First-principles data

| crystal | symmetry | system | functional | remark | result | experiment |
|---|---|---|---|---|---|---|
| CaCdBr4 | P2/m | - | PET-OMat-S+D3(BJ) (machine-learned potential) | without LO-TO splitting | highest zone-center phonon frequency 224 cm-1 | - |
| hafnium tungsten zirconium sulfide (HfWZr2S8) | C2/m | - | HSE06 | - | computed band gap 0.00 eV | - |
| strontium chromium iron oxide (SrCrFeO4) | Cmc21 | - | PBE+U | - | lattice constant a 8.072 Å; lattice constant b 18.83 Å; lattice constant c 5.461 Å | - |
| C15 Laves phase TaV2 | - | +3.6% (001) biaxial strain | PBE | - | volume 15.6 Å³/atom | unstrained TaV2 (Fd-3m): volume = 15.29 Å³/atom (diffraction) |